Computed values

Lu2 Te3 (11$\bar{2}$0) [R$\bar{3}$], 7.3 Å slab
functional: r2SCAN
EA: 3.76 eV

Mo3 S6 Se2 V1 [P$\bar{6}$m2], H$_{i}^{0}$, 36-atom host supercell, chemical potentials taken from the elemental phases
functional: rVV10
formation enthalpy: -0.11 eV

Hf1 N6 Sc5 [C2/m], Mo$_{Sc}$ (site 1 of 3), site fraction 1/15
functional: vdW-DF-C09
electronic density of states near the Fermi level (within about 0.4 eV): 0.165 states/eV per atom

Cu2 Ga1 In1 Te4 [I$\bar{4}$2m], Al$_{In}$, site fraction 1/4
functional: SOGGA11
substitutional energy: -0.57 eV

Cs4RhO4 [C2/m]
functional: WC
net magnetization: 0.33 Bohr magnetons per atom

Hf1 Zr2 [P6/mmm], Hf$_{i}^{0}$, 36-atom host supercell, Zr-rich regime
functional: N12
remark: doubtful: it includes the strain energy of another functional's geometry
formation enthalpy: 4.52 eV

Cd6 Se1 Te5 [P3m1], V$_{Cd}^{0}$ (site 4 of 6), 36-atom supercell
functional: HSE06
remark: doubtful: the moment doesn't fit the electron count, so bands are partly filled on this k-mesh
calculated widest gap in the density of states around E$_{F}$: 0.817 eV
calculated E$_{gap}$ (HOMO-LUMO): 0.000 eV
total spin moment per cell: 0.507 μ_B
largest local magnetic moment (spin contribution): 0.116 μ_B

As2 Ba1 O6 [C2/c], Sn$_{As}$ (6-fold site), site fraction 1/8
functional: PBEsol
remark: doubtful
total spin moment per cell: 0.333 μ_B
largest local magnetic moment (spin contribution): 0.041 μ_B

LaGeI [P-3m1]
functional: r2SCAN+D3(BJ)-ATM+SOC
average volume per atom: 32.7 Å^3/atom

La5 Si2 Te1 [Fmmm], V$_{Te}^{0}$, 32-atom supercell
functional: PBEsol
electronic density of states near the Fermi level (within about 0.4 eV): 1.140 states/eV per atom

Al1 I4 Na1 (100) [I$\bar{4}$], 14.3 Å slab
functional: r2SCAN
EA: 2.38 eV

Fe4Pt [I4/m], (110) surface, 4.6 Å film
functional: EAM (force field)
surface energy per unit area: 2.21 J/m^2

GdBiO4 [C2/c], Sb substituting for Bi, 1 in 4
functional: PBEsol
a: 7.166 Å
cell length b: 11.10 Å
c-axis length: 5.212 Å
mean distance between the dopant and its 6 nearest neighbours: 2.048 Å
lattice volume change on a per-atom basis: -1.363 %

FeRhPdZn [F-43m], Al substituting for Fe, 1 in 8
functional: PBEsol
electronic density of states near the Fermi level (within about 0.4 eV): 0.679 states/eV per atom
spin polarisation near the Fermi level: -67.02 %
total spin moment per cell: 27.33 μ_B
largest local magnetic moment (spin contribution): 3.198 μ_B

Al1 N1 [Fm$\bar{3}$m]
functional: r2SCAN
shear modulus (VRH average): 244.0 GPa
VRH-averaged elastic modulus E: 566.7 GPa
elastic modulus C$_{11}$: 477.0 GPa
elastic modulus C$_{12}$: 179.7 GPa
elastic modulus C$_{44}$: 340.1 GPa
Voigt-Reuss-Hill Poisson ratio ν$_{VRH}$: 0.161
experiment: Al1 N1 (P63mc): shear modulus = 137 GPa (ceramic, 298 K, hot-pressed), Young's modulus = 308 GPa (ceramic, 298 K, dense), Poisson's ratio = 0.25 (ceramic, 298 K)

NbMn2S6 [C2/m], sheet, 1 layer
functional: HSE06+D3(BJ)
calculated VBM–CBM gap: 0.00 eV

hexagonal Mn3Ge [P63/mmc]
functional: r2SCAN
electronic density of states near the Fermi level (within about 0.4 eV): 0.695 states/eV per atom
spin polarisation near the Fermi level: -28.31 %
largest local magnetic moment (spin contribution): 3.547 μ_B
experiment: ordered moment = 2.2 μB (hexagonal, breathing kagome, for Mn, 10 K, polarized neutron diffraction)

Ba1 Pd2 Sb2 [P4/nmm], Bi$_{Sb}$ (4-fold site), site fraction 1/12
functional: PET-OMat-S (machine-learned potential)
substitutional energy: 0.37 eV

Hf2TiCrN4 [I-4m2], (100) surface, 6.6 Å film
functional: PBEsol
net magnetization: 0.33 Bohr magnetons per atom

Sc5RhIn4 [P4/mmm]
functional: PBEsol
average volume per atom: 20.6 Å^3/atom

Ag1 Mn2 Pd6 (100) [C2/m], 4.1 Å slab
functional: PBEsol+DMFT
remark: not the ground state
largest local d moment surviving at long times in the paramagnet: 4.271 μ_B
maximum instantaneous local moment of a d shell: 4.326 μ_B

S1 Se7 Sn2 Ti2 [P1], V$_{Sn}^{0}$ (next to 6 Se), 36-atom supercell
functional: rVV10
average outward displacement of the defect's nearest neighbors: -0.243 Å
largest host-atom relaxation distance: 1.745 Å

Al1 Cu2 Y3 (110) [P4/mmm], 7.3 Å slab
functional: r2SCAN
E$_{vac}$ − E$_{F}$: 3.43 eV

Al2 Ga2 In1 P5 [Cm], V$_{P}^{0}$ (next to 1 Al, 2 Ga and 1 In), 30-atom supercell
functional: HSE06
remark: doubtful: the cells may be in different spin or electronic states, so their differences needn't come from the stated change
calculated widest gap in the density of states around E$_{F}$: 1.189 eV
total spin moment per cell: 0.000 μ_B
largest local magnetic moment (spin contribution): 0.000 μ_B